In2PAs (R3m), neutral As-on-In antisite (next to 1 As and 3 P), 28-atom cell, from the pure elements / GGA-PBE (remark: doubtful) / formation enthalpy 1.59 eV
2H-CdI2 (P-3m1) / PBEsol+D3(BJ) / calculated band gap 2.25 eV [experiment: band gap = 3.48 eV (an indirect gap, at 77 K, by optical absorption, on a single crystal)]
CdBiO₂Cl (P2₁/m, #11) / MACE-MPA-0+D3(BJ) (machine-learned potential) / volume 19.1 Å³ per atom [experiment: volume = 18.65 Å³/atom (293 K, diffraction)]
β-Ge₃N₄ (0001) surface, 4.7 Å thick film / GGA-PBEsol / E_vac − E_VBM 6.06 eV
GaAs (P3m1, #156) / HSE06@PBE / calculated largest energy gap near the Fermi level 1.303 eV / calculated energy separation between the highest filled and lowest empty states 1.303 eV [experiment: GaAs (phase not stated): band gap = 1.4 eV (cesiated surface)]
CoNiSi₄ (R-3m, #166) / GGA-PBE / unit-cell parameter a 3.802 angstrom / c 37.40 angstrom
La₃Pt₂ (R-3, #148) / SevenNet-l3i5 (machine-learned potential) / formation energy per atom -1.00 eV per atom
Ni (I4/mmm, #139), at a (001) biaxial strain of +1.5% / optB88-vdW / average DOS within approximately ±0.4 eV of the Fermi level 1.581 states/eV per atom / near-EF spin polarization -66.04 % / largest single-site spin moment (m_max) 0.614 μB [experiment: unstrained Ni (Fm-3m): ordered moment = 0.62 μB (for Ni, neutron scattering)]
Sb₆SSe₄Te₄ (Cm, #8) / r²SCAN+D3(BJ) / volume 29.4 Å³ per atom
monoclinic HfO₂ / MACE-MPA-0 (machine-learned potential) / volume 11.8 Å³ per atom [experiment: volume = 11.53 Å³/atom (diffraction)]
NaSnP (11-20) surface (P6₃mc, #186), 5.9 Å thick film / r²SCAN / E_vac − E_VBM 4.32 eV
ThCr2Si2-type BaPd₂As₂ / GGA-PBE / average DOS within approximately ±0.2 eV of the Fermi level 0.458 states/eV per atom
α-cristobalite SiO2 (P43212), (001) surface, 5.3 Å film / HSE / calculated smallest direct gap 4.997 eV [experiment: bulk SiO2 (P42/mnm): optical gap = 8.75 eV (single crystal, 290 K, optical absorption threshold)]
ScNbO₄ (100) surface (Pmn2₁, #31), 5.1 Å thick film / GGA-PBE / calculated smallest direct gap 3.212 eV [experiment: bulk ScNbO4 (monoclinic wolframite-type, P2/c): band gap = 4.8 eV (powder, UV-vis diffuse reflectance)]
β-tin Si / GGA-PBEsol (remark: doubtful: the k-mesh, or the interpolation on it, may be too coarse) / average DOS within approximately ±0.4 eV of the Fermi level 0.383 states/eV per atom
Ge3Si3N8 (P-6), neutral H interstitial, 28-atom cell, from the pure elements / RPBE (remark: doubtful: it includes the strain energy of another functional's geometry) / formation enthalpy 3.12 eV
BiSbSe₃ (R3m, #160), isolated sheet, 3-layer / r²SCAN+rVV10 (remark: doubtful) / electron affinity 4.95 eV
CsCaH₃ (R-3m, #166), neutral missing Cs atom, biaxial ε∥ = -1%, (111) plane in the ordered lattice's basis, cell size 45 atoms / HSE / calculated largest energy gap near the Fermi level 4.122 eV / calculated energy separation between the highest filled and lowest empty states 0.000 eV / largest single-site spin moment (m_max) 0.026 μB
LaSbTe (P4/nmm, #129), neutral interstitial Te, calculated in a cell of 24 atoms / r²SCAN (remark: doubtful) / average DOS within approximately ±0.4 eV of the Fermi level 0.337 states/eV per atom
Bi₃SbTe₆ (Pm, #6), isolated sheet, 1L / PET-MAD-S 1.6+D3(BJ) (machine-learned potential) / cleavage energy Ecl 0.33 J m-2
BiSbSeTe2 (Cm), (010) surface, 4.2 Å film / GGA-PBE / E_surf 0.16 J m-2
SiCO₄ (C222₁, #20) / LDA / calculated largest energy gap near the Fermi level 6.826 eV / calculated energy separation between the highest filled and lowest empty states 6.826 eV
LiIO₃ (P6₃, #173), neutral Li antisite on the I site, calculated in a cell of 30 atoms / GGA-PBE / mean radial shift ⟨Δr⟩ of the defect's first neighbours (negative if inward) 0.338 angstrom / largest atomic shift in the host crystal 0.872 angstrom
Al / GGA-PBEsol / volume 16.2 Å³ per atom [experiment: volume = 16.41 Å³/atom (diffraction)]
Ga2Al2Sb3As (R3m), (11-20) surface, 6.5 Å film / GGA-PBE / E_surf 0.51 J m-2
MoRuN₂ (P6₃/mmc, #194) / PET-OMAD-S (machine-learned potential) / volume 9.7 Å³ per atom
PdZnAl4 (R-3m), (11-20) surface, 4.2 Å film / GGA-PBEsol / average DOS within approximately ±0.2 eV of the Fermi level 0.489 states/eV per atom
PbSi₅C₆ (Cm, #8) / rSCAN / hole effective mass (harmonic mean over directions) 0.688 m_0
ordered In₀.₇₅Ga₀.₂₅N (P3m1, #156), O substitutional on N (site 4 of 4), 1 out of 16 / LDA (remark: doubtful: it includes the strain energy of another functional's geometry) / ΔE_sub -2.32 eV
VTaO₄ (Cmmm, #65) / GGA-PBE / average DOS within approximately ±0.4 eV of the Fermi level 0.486 states/eV per atom / near-EF spin polarization 91.45 % / largest single-site spin moment (m_max) 1.757 μB
ordered Mo₀.₂₅W₀.₇₅S₂ (R3m, #160) / GGA-PBEsol / average electron effective mass 0.63 m_0
InAl₃As₂Sb₂ (Pmm2, #25) / PET-MAD-S 1.6 (machine-learned potential) / Voigt–Reuss–Hill shear modulus 29.36 GPa / Hill Young's modulus EH 74.94 GPa / isotropic Poisson ratio (VRH) 0.276 / Vickers hardness (empirical model) 4.434 GPa / polycrystalline longitudinal sound velocity 4.609 km/s / polycrystalline shear wave velocity 2.564 km/s